Calculated properties

trigonal Al5GaP3As3 (No. 156), at a pressure of 2 GPa
functional: DFT-r2SCAN
atomic volume: 21.2 Å³ per atom

Cu6SnMoS8 (Pm), +1% biaxial strain in the (001) plane
functional: PET-MAD-S 1.6 (machine-learned potential)
atomic volume: 19.0 Å³ per atom

MgLaYO4 (I4mm), at 4 GPa
functional: DFT-r2SCAN
atomic volume: 12.4 Å³ per atom

hexagonal InNi2 (No. 194), at a pressure of 6 GPa
functional: DFT-r2SCAN
atomic volume: 13.2 Å³ per atom
experiment: InNi2 (P63/mmc) at ambient pressure: volume = 12.97 Å³/atom (diffraction)

B2 CoFe (Pm-3m), +1% biaxial strain in the (001) plane
functional: SevenNet-l3i5 (machine-learned potential)
atomic volume: 11.5 Å³ per atom
experiment: unstrained CoFe (Pm-3m): volume = 11.66 Å³/atom (diffraction)

Ga2NAs (P3m1)
functional: PET-OMAD-S (machine-learned potential)
atomic volume: 16.6 Å³ per atom

rhombohedral Al3Ni (No. 166)
functional: MACE-MPA-0 (machine-learned potential)
atomic volume: 14.5 Å³ per atom

YAl2 (Fd-3m), at 1 GPa
functional: MACE-MPA-0 (machine-learned potential)
atomic volume: 20.1 Å³ per atom

trigonal SbGaN2 (No. 156)
functional: revPBE
remark: doubtful: it relaxed to a cell whose proportions differ from the given one's by over 8%
atomic volume: 19.4 Å³ per atom

hexagonal FeCaP (No. 187)
functional: DFT-PBE
atomic volume: 18.4 Å³ per atom

trigonal ordered HgS0.5Se0.5 (No. 156), (0001)-plane biaxial strain: -1.2%
functional: DFT-PBEsol
atomic volume: 26.9 Å³ per atom

hexagonal CrB2 (No. 194), at a pressure of 8 GPa
functional: DFT-PBEsol
atomic volume: 7.5 Å³ per atom
experiment: CrB2 (P6/mmm) at ambient pressure: volume = 7.82 Å³/atom (diffraction)

tetragonal NbP (No. 109), (001)-plane biaxial strain: +2%
functional: MACE-MPA-0 (machine-learned potential)
atomic volume: 15.9 Å³ per atom

Sr2BiVO6 (I4/m)
functional: DFT-PBE
atomic volume: 14.1 Å³ per atom

rhombohedral SnGeCS (No. 160)
functional: PBE+D3(BJ)
atomic volume: 19.8 Å³ per atom

orthorhombic AuCoNbY (No. 38), uniaxial [001] strain of +1.5%
functional: DFT-r2SCAN
atomic volume: 18.9 Å³ per atom

CuAuO2 (R-3m)
functional: SevenNet-0 (machine-learned potential)
atomic volume: 14.0 Å³ per atom

defect chalcopyrite Al2HgS4, at a pressure of 2 GPa
functional: optB88-vdW
atomic volume: 21.9 Å³ per atom
experiment: Al2HgS4 (I-4) at ambient pressure: volume = 22.07 Å³/atom (diffraction)

monoclinic NbHf3Se8 (No. 12)
functional: vdW-DF-cx
atomic volume: 23.8 Å³ per atom

tetragonal ordered CdS0.4Se0.6 (No. 119)
functional: optB86b-vdW
atomic volume: 27.6 Å³ per atom

trigonal VWTa4C6 (No. 156), (0001)-plane biaxial strain: -3.6%
functional: DFT-PBE
atomic volume: 10.3 Å³ per atom

NiCu3 (R-3m)
functional: EAM (force field)
atomic volume: 11.6 Å³ per atom

monoclinic ordered Ta0.375Nb0.625N (No. 6), at a pressure of 16 GPa
functional: PET-OMAD-S (machine-learned potential)
atomic volume: 10.0 Å³ per atom

trigonal ordered Ga0.5Al0.5N (No. 156)
functional: DFT-r2SCAN
atomic volume: 10.9 Å³ per atom

hexagonal AlNb6SiC4 (No. 187)
functional: WC
atomic volume: 13.1 Å³ per atom

orthorhombic Sn2Zn2Ti2Zr (No. 69), (010)-plane biaxial strain: -1%
functional: DFT-PBE
atomic volume: 18.4 Å³ per atom

rock-salt TiC (Fm-3m), at 4 GPa
functional: DFT (LDA)
atomic volume: 9.5 Å³ per atom
experiment: TiC (Fm-3m) at ambient pressure: volume = 10.13 Å³/atom (diffraction)

monoclinic NiPd3Ge2Si2 (No. 6), uniaxial [100] strain of -1.5%
functional: MACE-MPA-0 (machine-learned potential)
atomic volume: 14.8 Å³ per atom

trigonal TiNbSe3Te (No. 156), (0001)-plane biaxial strain: +1.5%
functional: r2SCAN+rVV10
atomic volume: 23.8 Å³ per atom

orthorhombic MnDyHo2 (No. 62)
functional: DFT-PBE
atomic volume: 26.3 Å³ per atom

α-Si3N4, (0001)-plane biaxial strain: -0.8%
functional: DFT-PBEsol
atomic volume: 10.4 Å³ per atom
experiment: unstrained Si3N4 (P31c): volume = 10.49 Å³/atom (diffraction)

RbO4Cl (F-43m), +1.2% biaxial strain in the (001) plane
functional: PET-OMAD-S (machine-learned potential)
atomic volume: 18.9 Å³ per atom
experiment: unstrained RbO4Cl (F-43m): volume = 18.65 Å³/atom (diffraction)